| formula | space group | theory | volume [Å³ per atom] | measured |
|---|---|---|---|---|
| yttrium(III) telluride | No. 71 | DFT-r2SCAN | 32.0 | - |
| spinel cadmium chromium sulfide | No. 227 | DFT-r2SCAN | 19.4 | volume = 19.05 Å³/atom (diffraction) |
| YSbF<sub>8</sub> | No. 131 | DFT-PBE | 20.8 | - |
| KSrVS<sub>4</sub> | No. 4 | DFT-PBE | 27.9 | - |
| manganese ferrite | No. 160 | r²SCAN+U | 11.0 | MnFe2O4 (Fd-3m): volume = 10.96 Å³/atom (diffraction) |
| demicheleite-(Cl) (BiSCl) | Pnma | r²SCAN+rVV10 | 25.7 | volume = 25.33 Å³/atom (diffraction) |
| Sc<sub>3</sub>Ni<sub>4</sub>Sb<sub>3</sub> | No. 156 | DFT-PBE | 17.7 | - |
| ordered Cs<sub>1.5</sub>Li<sub>2.5</sub>Ge | No. 164 | DFT-r2SCAN | 36.1 | - |
| CaMnO<sub>4</sub> | No. 141 | DFT-r2SCAN | 13.5 | - |
| Zn2P2Se6 | R-3 | DFT-r2SCAN | 24.0 | - |
| Ba<sub>2</sub>Cr<sub>2</sub>N<sub>5</sub> | No. 166 | DFT-r2SCAN | 16.1 | - |
| ZnMnS2 | I-42d | DFT-PBE | 20.5 | - |